DFT results

At the PBEsol level, ordered FeGe0.5Si0.5 in P21 shows a mean atomic volume of 11.6 Å^3/atom.
According to PBEsol, Pd in Fm-3m has a mean atomic volume of 14.5 Å^3/atom. Experimentally, Pd (Fm-3m) has a volume of 14.75 Å³/atom (diffraction).
According to PBE+D3(BJ), AlAgOSe in R3m has a mean atomic volume of 16.7 Å^3/atom.
According to PET-OMAD-S (machine-learned potential), ordered Hf0.5ZrTi0.5N in Amm2 has a mean atomic volume of 14.6 Å^3/atom.
According to MACE-MPA-0 (machine-learned potential), SnTiSr2O6 in Fm-3m has a mean atomic volume of 13.0 Å^3/atom.
At the PET-OMAD-S (machine-learned potential) level, ordered In0.5Ga0.5P in P3m1 shows a mean atomic volume of 22.8 Å^3/atom.
At the PBEsol level, BiSc3O6 in R3 shows a mean atomic volume of 12.5 Å^3/atom.
According to PBE, HfNiO3 in R-3 has a mean atomic volume of 11.5 Å^3/atom.
At the PBE level, bcc indium shows a mean atomic volume of 27.8 Å^3/atom. Measurements on In (I4/mmm) find a volume of 26.14 Å³/atom (diffraction).
At the PBEsol level, Al5Co4Nb3 in Pm shows a mean atomic volume of 13.7 Å^3/atom.
According to r2SCAN+D4, ordered AlTe0.25S0.25Se0.5 in P3m1 has a mean atomic volume of 25.8 Å^3/atom.
At the PET-OMat-S (machine-learned potential) level, ordered Al0.25Ga0.75N in P-43m shows a mean atomic volume of 11.5 Å^3/atom.